crystal & symmetry & system & lab value & method & remark & result \\
\hline
Li$_4$CuNBr$_2$ & Immm, No. 71 & - & - & DFT (PBEsol) & - & calculated min. direct gap 1.084 eV \\
Ta$_2$Nb$_2$CN$_3$ & Cm, No. 8 & Bi$_{\mathrm{Nb}}$ center (next to 2 C and 4 N), 25% Bi substitution & - & hybrid DFT (HSE06) & - & near-Fermi-level density of states (DOS, window half-width ≈ 0.4 eV) 0.255 states/eV per atom \\
K$_2$HN$_3$C$_3$O$_3$ & Cmcm, No. 63 & - & optical gap 4.94 eV (UV absorption cut-off edge) & PBEsol+D3 & - & calculated max. energy gap near E$_F$ 4.518 eV; calculated occupied-unoccupied gap 4.518 eV \\
Ca$_2$In$_8$Ga & Cmmm, No. 65 & Cd$_{\mathrm{In}}$ center (site 3 of 3), on 1 of 24 sublattice sites & - & DFT (PBEsol) & - & near-Fermi-level density of states (DOS, window half-width ≈ 0.4 eV) 0.458 states/eV per atom \\
KNa$_2$PO$_3$S & Cm, No. 8 & V$_{\mathrm{P}}^{0}$ center, 32 atoms/cell & - & DFT (PBEsol) & - & total magnetic moment per cell 1 μ_B; maximum local spin moment 0.027 μ_B \\
CuTiGe & I4/mmm, No. 139 & - & - & DFT (PBEsol) & - & formation energy -0.52 eV/atom \\
Bi4TeSeS & P21/m & - & - & rev-vdW-DF2 & - & ΔE$_{mix}$ vs. R$\bar{3}$m Bi$_4$Se$_2$S and R$\bar{3}$m Bi$_4$Te$_2$S 3.766 meV/atom \\
RuPd7 & Fm-3m & Mo substituting for Ru, 1 in 4 & - & hybrid DFT (HSE06) & doubtful: the cells may be in different spin or electronic states, so their differences needn't come from the stated change & near-Fermi-level density of states (DOS, window half-width ≈ 0.4 eV) 0.634 states/eV per atom \\
SrMg$_2$Sn$_2$ & P4/nmm, No. 129 & (100) facet, t$_{film}$ = 9.5 Å & - & MS-PBEl & - & near-Fermi-level density of states (DOS, window half-width ≈ 0.2 eV) 0.242 states/eV per atom \\
BaAl$_2$Sn$_2$ & I4/mmm, No. 139 & V$_{\mathrm{Al}}^{0}$ center, supercell size: 25 atoms, reference: pure elements & - & PET-OMat-S (machine-learned potential) & - & formation enthalpy 0.07 eV \\
ZrMoN2 & R-3 & neutral Mo-on-Zr antisite (site 2 of 2), 48-atom cell, from the pure elements & - & OFR2 & doubtful: it includes the strain energy of another functional's geometry & formation enthalpy 1.92 eV \\
Mn$_2$PdN & C2/m, No. 12 & O$_{\mathrm{N}}$ center, on 1 of 8 sublattice sites & - & HSE12s & - & total magnetic moment per cell 0.700 μ_B; maximum local spin moment 3.998 μ_B \\
PrPdGa & Pnma, No. 62 & - & - & DFT (PBEsol) & - & magnetic moment 0.75 μ_B/atom \\
Ga$_4$AsP$_2$Bi & P$\bar{4}$2m, No. 111 & - & - & HSEsol & - & calculated band-gap energy 0.51 eV \\
ScCu$_5$ & P6/mmm, No. 191 & - & - & DFT (PBEsol) & - & C$_{33}$ 241.0 GPa; C$_{44}$ 50.34 GPa; VRH Poisson's ratio 0.325 \\
LiFeHf$_2$O$_6$ & R3, No. 146 & - & - & WC & - & calculated band-gap energy 0.86 eV \\
ScCo2NiC & P4/mmm & neutral C-on-Ni antisite, 30-atom cell & - & optB88-vdW & - & near-Fermi-level density of states (DOS, window half-width ≈ 0.4 eV) 0.633 states/eV per atom \\
Au$_2$SnSb & R$\bar{3}$m, No. 166 & - & - & DFT (r2SCAN) & - & cell length a 4.081 angstrom; cell length c 19.20 angstrom; density 11.41 g/cm3; mean nearest-neighbor separation 2.848 angstrom; minimum atomic pair distance r$_{min}$ 2.847 angstrom \\
Pd$_4$NiCuSn$_2$ & Pmmm, No. 47 & Pd$_{\mathrm{Sn}}^{0}$ center, 32 atoms/cell & - & r2SCAN+SOC & doubtful: the average over energy may be far from the value at the Fermi level itself, and can even change the other way & near-Fermi-level density of states (DOS, window half-width ≈ 0.4 eV) 0.452 states/eV per atom \\
MnAu$_2$Ag$_6$ & P$\bar{1}$, No. 2 & - & - & hybrid DFT (HSE06) & - & magnetic moment 0.51 μ_B/atom \\
Cs$_5$AuBr$_4$ & I4/mmm, No. 139 & (100) facet, t$_{film}$ = 10.2 Å & - & AM05 & doubtful: it includes the strain energy of another functional's geometry & γ$_{surf}$ 0.17 J m⁻² \\
Mg$_2$Sc$_2$Cu & I4/mmm, No. 139 & (110) facet, t$_{film}$ = 9.2 Å & - & DFT (PBEsol) & - & γ$_{surf}$ 1.13 J m⁻² \\
Ag$_2$Zn$_3$Ga$_2$ & C2/m, No. 12 & - & - & hybrid DFT (HSE06) & doubtful: it includes the strain energy of another functional's geometry & formation energy 0.03 eV/atom \\
Y5RhPd4 & P4/mmm & (101) surface, 13.5 Å film & - & DFT (r2SCAN) & - & near-Fermi-level density of states (DOS, window half-width ≈ 0.2 eV) 0.528 states/eV per atom \\